DFT results

Al3InS4Se2 (Cm) | r²SCAN | mean interatomic distance between indium and its 4 nearest neighbouring atoms: 2.520 angstrom | mean interatomic distance between aluminum and its 4 nearest neighbouring atoms: 2.309 angstrom
B4P2AsSb (Pmm2, No. 25) | PET-OMAD-S (machine-learned potential) (remark: without LO-TO splitting) | top zone-centre optical mode: 721 cm⁻¹
Co6AlP4 (P-6m2, No. 187) | vdW-DF3-opt2 | calculated VBM–CBM gap: 0.0 eV
ZnHgBe2Te4 (P3m1, No. 156) | GGA-PBEsol | heat of formation: -0.2 eV atom⁻¹
ferroelectric LiNbO3 (R3c), +1% biaxial strain in the (0001) plane | r2SCAN+rVV10 | V/N: 11 Å³ per atom [observed: unstrained LiNbO3 (R3c): volume = 10.61 Å³/atom (293 K, diffraction)]
ZnGa2In (P4/mmm, No. 123), fixed InGa2Sn cell | r²SCAN | frequency of the lowest Γ-point optical mode (negative values denote imaginary frequencies): -39.38 cm⁻¹
Be2RbF5 (C2, No. 5) | GGA-PBEsol | arithmetic mean of the Voigt and Reuss shear moduli: 13.33 GPa | E_VRH: 32.03 GPa | Poisson's ratio (Hill): 0.201 | polycrystalline longitudinal sound velocity: 3.534 km s⁻¹ | vt (polycrystal): 2.161 km s⁻¹
Al2PAsO8 (Cmmm, No. 65), applied [001]–[100] shear of +2.4% | HSE | average nearest-neighbor distance ⟨dNN⟩: 1.743 angstrom | minimum distance from P to its nearest neighbors: 1.686 angstrom | maximum distance from P to its first-shell neighbors: 1.734 angstrom
CuNi2Co (P4/mmm, No. 123), fixed CoPt2Cu cell | HSE12s (remark: doubtful: the run may have ended in a false, metastable or unconverged electronic or spin state) | frequency of the lowest Γ-point optical mode (negative values denote imaginary frequencies): -174.4 cm⁻¹
Ga2MgSiN4 (I-42m, No. 121), +1.5% (001) biaxial strain | PET-MAD-S 1.6 (machine-learned potential) | V/N: 11 Å³ per atom
Mg3Zr2 (R-3m) | SevenNet-l3i5 (machine-learned potential) (remark: without LO-TO splitting) | top zone-centre optical mode: 237 cm⁻¹
ZnCdTe2 (Pmm2, No. 25), +2% (001) biaxial strain | PET-OMat-S (machine-learned potential) (remark: without LO-TO splitting) | top zone-centre optical mode: 173 cm⁻¹
Pd5Cu (P-62m) | GGA-PBEsol | ρ(300 K): 30 uOhm cm
Ga3Ca2Ge (Cm, No. 8) | PET-OMAD-S (machine-learned potential) | frequency of the lowest Γ-point optical mode (negative values denote imaginary frequencies): 79.85 cm⁻¹
Hg2Zn2STe3 (Pm) | M06-SX | calculated VBM–CBM gap: 0.3 eV
Ru3TaGe2 (P4/mmm, No. 123), +1.6% strain applied along the [001] axis | HSE (remark: without LO-TO splitting) | top zone-centre optical mode: 253 cm⁻¹